{"compound": "Al13 Co4", "space_group": "Pnnm, No. 58", "system": "point defect Hg_Al (site 8 of 15), on 1 of 78 sublattice sites", "method": "DFT-r2SCAN", "a [Å]": 12.32, "lattice constant b [Å]": 14.34, "unit-cell parameter c [Å]": 8.137, "avg. dopant–NN distance (11 neighbors) [Å]": 2.708, "per-atom volume change ΔV/V_0 [%]": 0.528}
{"compound": "TaNbW2S8", "space_group": "P3m1", "method": "r2SCAN+rVV10", "a [Å]": 3.248, "unit-cell parameter c [Å]": 24.71}
{"compound": "4H-SiC", "space_group": "P63mc", "system": "Au substituting for Si (site 2 of 2), 1 in 16", "method": "DFT-r2SCAN", "a [Å]": 3.094, "unit-cell parameter c [Å]": 10.22, "avg. dopant–NN distance (4 neighbors) [Å]": 2.133, "per-atom volume change ΔV/V_0 [%]": 2.619}
{"compound": "Pt3 Ti2 Zn2", "space_group": "R-3m, No. 166", "method": "DFT-r2SCAN", "a [Å]": 4.419, "unit-cell parameter c [Å]": 19.99, "mass per unit volume [g/cm^3]": 11.96, "mean nearest-neighbor separation [Å]": 2.563, "shortest interatomic distance [Å]": 2.540}
{"compound": "Pd3 Pt2", "space_group": "I4/mmm, No. 139", "method": "DFT-r2SCAN", "a [Å]": 2.770, "unit-cell parameter c [Å]": 19.57}
{"compound": "TmAuSn", "space_group": "F-43m", "method": "DFT-PBEsol", "a [Å]": 6.666, "measured": "a = 6.599 Å (powder X-ray diffraction)"}
{"compound": "As4 S3 Te3", "system": "atomically thin sheet", "method": "DFT-PBEsol", "a [Å]": 3.776, "lattice constant b [Å]": 6.686, "z_max − z_min of the atomic positions [Å]": 6.739}
{"compound": "Ba1 Co1 La1 Mg2", "space_group": "P4/mmm, No. 123", "method": "DFT-r2SCAN", "a [Å]": 5.343, "unit-cell parameter c [Å]": 4.996}
{"compound": "germanium disulfide (GeS₂)", "space_group": "Fdd2, No. 43", "system": "point defect Li_Ge (site 1 of 2), on 1 of 12 sublattice sites", "method": "DFT-r2SCAN", "a [Å]": 10.48, "lattice constant b [Å]": 23.36, "unit-cell parameter c [Å]": 8.597, "avg. dopant–NN distance (4 neighbors) [Å]": 2.345, "per-atom volume change ΔV/V_0 [%]": 4.433}
{"compound": "In1 Sc1 Se2", "space_group": "R3m, No. 160", "system": "point defect As_Se (site 1 of 2), on 1 of 26 sublattice sites", "method": "DFT-r2SCAN", "a [Å]": 3.897, "avg. dopant–NN distance (3 neighbors) [Å]": 2.784}
{"compound": "barium nickelate (BaNiO₃)", "space_group": "P6₃mc, No. 186", "system": "point defect Na_Ni, on 1 of 6 sublattice sites", "method": "DFT-PBEsol", "a [Å]": 5.562, "unit-cell parameter c [Å]": 4.964, "avg. dopant–NN distance (6 neighbors) [Å]": 2.237, "per-atom volume change ΔV/V_0 [%]": 2.664}
{"compound": "B1 Pd6 Y2", "space_group": "R-3m, No. 166", "method": "DFT-r2SCAN", "a [Å]": 6.008, "unit-cell parameter c [Å]": 13.97, "mass per unit volume [g/cm^3]": 9.432, "mean nearest-neighbor separation [Å]": 2.312, "shortest interatomic distance [Å]": 2.143}
{"compound": "Ag1 Ga1 S3 Zn1", "space_group": "Cm, No. 8", "method": "DFT-r2SCAN", "a [Å]": 12.93, "lattice constant b [Å]": 3.799, "unit-cell parameter c [Å]": 5.665}
{"compound": "Al2 Rh1 Ta1", "space_group": "P4/mmm, No. 123", "method": "DFT-r2SCAN", "a [Å]": 2.924, "unit-cell parameter c [Å]": 6.938}
{"compound": "hexagonal zirconium monoxide", "system": "point defect Y_Zr (6-fold site), on 1 of 18 sublattice sites", "method": "DFT-r2SCAN", "a [Å]": 5.323, "unit-cell parameter c [Å]": 3.176, "avg. dopant–NN distance (6 neighbors) [Å]": 2.321, "per-atom volume change ΔV/V_0 [%]": 0.934}
{"compound": "niobium diselenide (NbSe₂)", "space_group": "Cmcm, No. 63", "method": "r2SCAN+D3(BJ)", "a [Å]": 3.455, "lattice constant b [Å]": 5.992, "unit-cell parameter c [Å]": 12.89, "mass per unit volume [g/cm^3]": 6.246, "mean nearest-neighbor separation [Å]": 2.597, "average nearest-neighbor distance around Nb (CN = 6) [Å]": 2.597, "measured": "NbSe2 (P63/mmc): density = 6.3 g/cm³"}